First-principles data

Crystal	Symmetry	System	Method	Computed energy gap [eV]	experiment
SrCa2MgPb2	Pmn21	-	r2SCAN	0.00	-
In4AsN3	Cm	-	HSE03	0.00	-
ScLuO3	P3m1	+2.4% biaxial strain in the (0001) plane	PBE	3.52	-
Ge5 Hf1 N8	I-4	-	PBE0	3.19	-
rutile tin dioxide	P4_2/mnm	at p = 4.5 GPa	GLLB-SC	3.05	SnO2 (rutile, P42/mnm) at ambient pressure: band gap 3.7 eV (0 K)
Ag4 Ga1 Mn2 Si1	R-3m	-	SCAN	0.00	-
Hf1 O6 Pb2 Zr1	P4mm	ε_biax = -0.8% in the (110) plane	HSE06@PBE	3.25	-
Ge1 O6 Zn5	P3m1	-	HSE06@PBE	1.31	-
Mo1 Nb1 W2	Imm2	-	PBE	0.00	-
Au1 Cl3 In2	P-3m1	-	HSEsol	1.76	-
lead(II) oxide	-	nanosheet	PBEsol	2.64	-
Pb3Nb2O8	C2	-	PBE+U	2.92	Pb3Nb2O8 (phase not stated): band gap 2.72 eV
GaSnC2	R-3m	at 7.5 GPa	LDA+SOC	0.00	-
Ti5Nb	Pmmm	-	r2SCAN	0.00	-
lead titanate	R3m	in the BaTiO3 lattice	WC	2.37	-
Ni1 Si4 Zr3	Pm	in the Zr3TiSi4 lattice	LDA	0.00	-
hexagonal barium titanate	P6_3/mmc	under uniaxial strain of +1% in the [0001] direction	r2SCAN	2.22	unstrained BaTiO3 (tetragonal, P4mm): band gap 3.3 eV
Li1 Na1 O6 Ta2	R3	-	HSE06@PBE	6.41	-
rock-salt cadmium sulfide	-	-	PBE	0.24	CdS (P63mc): band gap 2.5 eV (298 K)
Ba2TiSnO6	P4/mmm	+3% uniaxial strain along [001]	PBE	2.06	-
Ta3Re7	P3m1	-	r2SCAN	0.00	-
ordered Mg0.25Zn0.75O	I-42m	ε_biax = +1.2% in the (001) plane	PBE0@PBE	3.78	Mg0.25Zn0.75O (alloy, wurtzite, P63mc): band gap 3.8 eV (film, 300 K, optical absorption)
ordered Ge2.5Sn0.5N4	Pm	ε_biax = -0.5% in the (100) plane	HSE06	2.75	-
cesium lead chloride	R3m	-	HSE06@PBE	2.49	-
IGZO	R3m	uniaxial [11-20] strain of +1%, laterally clamped	PBE	1.04	unstrained InGaZnO4 (R-3m): band gap 3.27 eV (powder, optical gap)
titanium dioxide	R32	in the SnO2 lattice	HSE06	4.67	unstrained TiO2 (anatase, I41/amd): band gap 3.2 eV
RuIrO4	P-421m	-3% biaxial strain in the (110) plane	BLYP	0.00	-
Mo2 Se7 Te1 W2	P3m1	ε_biax = -4.5% in the (0001) plane	WC	0.30	-
ordered AlSe0.5S0.5	Pmn2_1	under uniaxial strain of -0.5% in the [001] direction	LDA	1.59	-
Mo2 Re1 Se8 W1	Pmm2	ε_biax = +2% in the (010) plane	optB88-vdW	0.00	-
La4CuInO8	C2/m	-	revPBE+D3(BJ)	0.28	-
AuCuSn2	P-3m1	-3% uniaxial strain along [0001]	LDA	0.00	-